Calculated properties

| Formula | Space group | System | Functional | Remark | Cell volume per atom [Å³ per atom] | measured |
|---|---|---|---|---|---|---|
| Hf2NbTl | Cmcm | - | HSE06 | - | 20.9 | - |
| triclinic Cs2CdPbO4 (cesium cadmium lead oxide) | P1, No. 1 | - | PBEsol | - | 17.7 | - |
| LiNbCoAl | P42/mmc | - | PET-OMat-S (machine-learned potential) | - | 13.6 | - |
| β-acetonitrile (C2H3N) | - | - | PBEsol+D3(BJ) | - | 9.0 | volume = 10.74 Å³/atom (206 K, diffraction) |
| monoclinic C | C2/m, No. 12 | - | SCC-DFTB (tight binding) | - | 6.1 | C (Fd-3m): volume = 5.67 Å³/atom (323 K, diffraction) |
| triclinic intermetallic Pt3Ni2 | P-1, No. 2 | in the ferromagnetic phase | r²SCAN | - | 13.7 | - |
| tetragonal intermetallic Ti2MnIn | P4/mmm, No. 123 | P = 2 GPa | MACE-MPA-0 (machine-learned potential) | doubtful: it relaxed to a cell whose proportions differ from the given one's by over 8% | 15.8 | - |
| Sr2Ni2As2N | C2/m | -1% uniaxial strain along [001] | PBEsol | - | 18.1 | - |
| NaLaIn2I6 | R3 | - | optPBE-vdW | - | 45.9 | - |
| cubic SrB6 (strontium boride) | Pm-3m, No. 221 | [110] axis strained uniaxially by -0.75% | r²SCAN | - | 10.5 | - |
| tetragonal intermetallic PdNiInBi | P4mm, No. 99 | - | SevenNet-0 (machine-learned potential) | - | 19.7 | - |
| orthorhombic InAl2P2Bi | Imm2, No. 44 | - | PBEsol | - | 25.3 | - |
| B2 SrSe | - | - | PBEsol | - | 26.5 | SrSe (Fm-3m): volume = 30.23 Å³/atom (diffraction) |
| kyanite (Al2SiO5) | - | under biaxial strain of +2% in the (001) plane | rigid-ion Morse (force field) | - | 9.3 | unstrained Al2SiO5 (P-1): volume = 9.19 Å³/atom (diffraction) |
| tetragonal intermetallic ScRuZn5 | P4/mmm, No. 123 | under biaxial strain of +2.4% in the (001) plane | MS-PBEl | doubtful: the differences between the cells may be largely numerical noise or rounding | 17.2 | - |
| tetragonal NaTl2TaSe4 (sodium thallium tantalum selenide) | I-42m, No. 121 | - | PET-OMat-S (machine-learned potential) | - | 30.7 | - |